Simulation summary

tetragonal BaGeP$_2$ (I-42d), neutral Ge antisite on the P site, calculated in a cell of 32 atoms / SOGGA / computed max. energy gap near E$_F$ 0.264 eV / computed electronic gap between occupied and empty levels 0.000 eV
monoclinic Ga$_4$SrO$_7$ (C2/c), As atom occupying an O lattice site (site 4 of 4), substitution level 1/14 / hybrid DFT (HSE06) / computed max. energy gap near E$_F$ 1.486 eV / computed electronic gap between occupied and empty levels 1.486 eV / total magnetic moment per cell 1 μ_B / largest local magnetic moment (spin contribution) 0.364 μ_B
monoclinic disodium tellurite (P2$_1$/c), N atom occupying an O lattice site (site 3 of 3), substitution level 1/24 / r2SCAN0 (remark: doubtful) / computed max. energy gap near E$_F$ 3.312 eV
Ga4P3As (Cc), Si substituting for P (site 1 of 3), 1 in 12 / hybrid DFT (HSE06) (remark: doubtful: differences from other cells or methods may come from unequal k-meshes, smearings or other settings) / computed max. energy gap near E$_F$ 1.361 eV [expt.: GaP0.75As0.25 (alloy, F-43m): band gap = 2.12 eV (300 K, indirect, single-crystal epitaxial film, optical measurement)]
In4N2PAs (P-42m), neutral As vacancy, 32-atom cell / hybrid DFT (HSE06) / computed max. energy gap near E$_F$ 0.252 eV / computed electronic gap between occupied and empty levels 0.000 eV
orthorhombic calcium titanium oxide / DD-r2SCANH / computed max. energy gap near E$_F$ 4.315 eV / computed electronic gap between occupied and empty levels 4.315 eV [expt.: band gap = 3.6 eV (orthorhombic)]
monoclinic H$_2$FePO$_5$ (C2/c), Ni atom occupying a Fe lattice site, substitution level 1/4 / HSE12 (remark: not the ground state) / computed max. energy gap near E$_F$ 2.868 eV / computed electronic gap between occupied and empty levels 2.868 eV / total magnetic moment per cell 16 μ_B / largest local magnetic moment (spin contribution) 4.228 μ_B
trigonal CaSrS$_2$O$_8$ (P-3m1), F atom occupying an O lattice site (1-fold site), substitution level 1/24 / AM05 / computed max. energy gap near E$_F$ 3.134 eV / computed electronic gap between occupied and empty levels 0.896 eV
Cu2GaAlO4 (Pmma), neutral F interstitial, 32-atom cell / hybrid DFT (HSE06) / computed max. energy gap near E$_F$ 0.817 eV / computed electronic gap between occupied and empty levels 0.622 eV / total magnetic moment per cell 1 μ_B / largest local magnetic moment (spin contribution) 0.579 μ_B [expt.: undoped CuAl0.5Ga0.5O2 (alloy, R-3m): band gap = 2.84 eV (optical absorption)]
monoclinic SnAg$_2$Te$_3$ (Cc), S atom occupying a Te lattice site (site 3 of 3), substitution level 1/18 / hybrid DFT (HSE06) / computed max. energy gap near E$_F$ 0.484 eV / computed electronic gap between occupied and empty levels 0.484 eV [expt.: undoped SnAg2Te3 (phase not stated): band gap = 0.08 eV (thermal gap, transport)]
AgAlS2 (P3m1) / MVS / computed max. energy gap near E$_F$ 2.730 eV / computed electronic gap between occupied and empty levels 2.730 eV [expt.: AgAlS2 (I-42d): band gap = 3.13 eV (single crystal, room-temperature gap)]
Sc2InAlN4 (Pmm2), C substituting for N (site 1 of 8), 12.5% C / SCAN / computed max. energy gap near E$_F$ 0.552 eV / computed electronic gap between occupied and empty levels 0.000 eV